Calculated properties

| crystal | space group | case | measured | theory | remark | result |
|---|---|---|---|---|---|---|
| Ta2NbN3 | P-6 | S substituting for N, 1 in 18 | - | PBEsol | - | mean density of states in a window of roughly ±0.4 eV centred on EF 0.185 states/eV per atom |
| trigonal C3Ge3Si2 | P3m1, no. 156 | neutral interstitial O atom, 32-atom cell | - | PBEsol | - | mean density of states in a window of roughly ±0.4 eV centred on EF 0.121 states/eV per atom |
| TaWS4 | P-3m1 | neutral W vacancy, 36-atom cell | - | PBE+D3(BJ) | - | mean density of states in a window of roughly ±0.4 eV centred on EF 0.372 states/eV per atom |
| Nb2CN | P3m1 | neutral Nb vacancy (next to 3 C and 1 N), 36-atom cell | - | PBE | - | mean density of states in a window of roughly ±0.4 eV centred on EF 0.555 states/eV per atom |
| rhombohedral Co3IrW2 | R-3m, no. 166 | - | - | PBEsol | - | mean density of states in a window of roughly ±0.4 eV centred on EF 1.373 states/eV per atom; spin polarization near EF -21.12 %; highest spin moment of any atom 0.645 Bohr magnetons |
| monoclinic P4TaV3 | Cm, no. 8 | - | - | LDA | - | mean density of states in a window of roughly ±0.4 eV centred on EF 0.363 states/eV per atom |
| PdPtCd4Zn2 | Pmm2 | neutral Zn vacancy (next to 8 Cd, 2 Pd and 2 Zn), 32-atom cell | - | PBE | - | mean density of states in a window of roughly ±0.4 eV centred on EF 0.348 states/eV per atom |
| BaAl4 | I4/mmm | neutral Al vacancy (5-fold site), 45-atom cell | - | PBEsol | - | mean density of states in a window of roughly ±0.4 eV centred on EF 0.320 states/eV per atom |
| CuPt-ordered GaAs0.5Sb0.5 | R3m, no. 160 | - | - | r2SCAN+SOC | doubtful | mean density of states in a window of roughly ±0.4 eV centred on EF 0.021 states/eV per atom |
| Si4C3Ge | Pm | - | - | PBE | - | mean density of states in a window of roughly ±0.4 eV centred on EF 0.121 states/eV per atom |
| MoN | P63/mmc | O substituting for N, 25% O | - | LDA | - | mean density of states in a window of roughly ±0.4 eV centred on EF 0.595 states/eV per atom |
| cubic C4V3W | Pm-3m, no. 221 | B incorporated on the C sublattice (next to 6 V), 6.25% B | - | PBEsol | - | mean density of states in a window of roughly ±0.4 eV centred on EF 0.540 states/eV per atom |
| trigonal Co5Ir5Ru2 | P3m1, no. 156 | Pt incorporated on the Ir sublattice (site 1 of 5), 6.67% Pt | - | r2SCAN | - | mean density of states in a window of roughly ±0.4 eV centred on EF 0.953 states/eV per atom; spin polarization near EF -7.62 %; total spin magnetic moment of the cell 32.03 Bohr magnetons; highest spin moment of any atom 2.098 Bohr magnetons |
| pyrite-type palladium diselenide | - | - | - | PBE | - | mean density of states in a window of roughly ±0.4 eV centred on EF 0.573 states/eV per atom |
| monoclinic ordered Hf0.6Zr0.4N | C2/m, no. 12 | neutral N monovacancy (next to 5 Hf and 1 Zr), 30-atom cell | - | PBE | - | mean density of states in a window of roughly ±0.4 eV centred on EF 0.339 states/eV per atom |
| SSiSnTe3 | - | freestanding sheet | - | PBEsol | - | mean density of states in a window of roughly ±0.4 eV centred on EF 0.377 states/eV per atom |
| WMoC2 | Pmm2 | - | - | rSCAN | - | mean density of states in a window of roughly ±0.4 eV centred on EF 0.173 states/eV per atom |
| monoclinic Ag4CdLi2Mg | C2/m, no. 12 | - | - | r2SCAN | - | mean density of states in a window of roughly ±0.4 eV centred on EF 0.299 states/eV per atom |
| trigonal ordered Sn0.5Ge0.5Se2 | P-3m1, no. 164 | - | - | LDA | doubtful | mean density of states in a window of roughly ±0.4 eV centred on EF 0.257 states/eV per atom |
| InSbSe3 | - | sheet | - | PBEsol | - | mean density of states in a window of roughly ±0.4 eV centred on EF 0.200 states/eV per atom |
| orthorhombic CSi5 | Imm2, no. 44 | neutral Si monovacancy (next to 1 C), 30-atom cell | - | r2SCAN | - | mean density of states in a window of roughly ±0.4 eV centred on EF 0.167 states/eV per atom |
| monoclinic HfN3NbTa | Cm, no. 8 | - | - | LDA | - | mean density of states in a window of roughly ±0.4 eV centred on EF 0.321 states/eV per atom |
| fluorite-type CoSi2 | Fm-3m | Au substituting for Co, 1 in 8 | - | PBE | - | mean density of states in a window of roughly ±0.4 eV centred on EF 0.275 states/eV per atom |
| trigonal As2Mn2Sr | P-3m1, no. 164 | under -1.6% of biaxial strain in the (0001) plane (on the ordered crystal's own axes) | As2Mn2Sr (P-3m1): ordered moment = 3.6 μB (for Mn, give or take 0.2, at 5 K, by neutron diffraction, on a single crystal) | LDA | - | mean density of states in a window of roughly ±0.4 eV centred on EF 0.436 states/eV per atom; highest spin moment of any atom 3.326 Bohr magnetons |